First-principles data

Q: What does PET-MAD-S 1.6 (machine-learned potential) give for Al2AsSb in R3m, No. 160?
A: The elastic tensor component C44 is 30.46 GPa.

In the lab, unstrained BaTiO3 (P4mm) shows a volume of 12.81 Å³/atom (298 K, diffraction).
Q: What does PBEsol give for tetragonal BaTiO3 in P4mm (+2% biaxial strain in the (001) plane)?
A: The atomic volume is 12.9 Å3/atom.

Experimentally, Tl (P63/mmc) has a volume of 28.04 Å³/atom (5 K, diffraction).
Q: What does MACE-MPA-0 (machine-learned potential) give for Tl (thallium) in Fm-3m, No. 225?
A: The atomic volume is 31.3 Å3/atom.

Q: What does PBEsol give for AgAuSn in I4/mmm, No. 139 (uniaxial strain ∥ [110]: +3%, transverse dimensions constant)?
A: The mean density of states in a window of roughly ±0.2 eV centred on E_F is 0.355 states/eV per atom and the uniaxial stress (tension positive) is 3.890 GPa.

Task: estimate the PBE result for Li2NbO6Ta in Amm2, No. 38 (remark: doubtful).
Answer: m_e* 2.73 m_0

In the lab, ClFPb (P4/nmm) shows a volume of 20.40 Å³/atom (diffraction).
Q: What does SevenNet-l3i5 (machine-learned potential) give for matlockite (ClFPb)?
A: The atomic volume is 21.1 Å3/atom.

Task: estimate the PBE result for B2GaN4Sc in P-42m, No. 111.
Answer: atomic volume 9.2 Å3/atom

Task: estimate the HSE06@PBE result for Hf2O6Zr in I4/mmm, No. 139.
Answer: calculated direct band gap 5.504 eV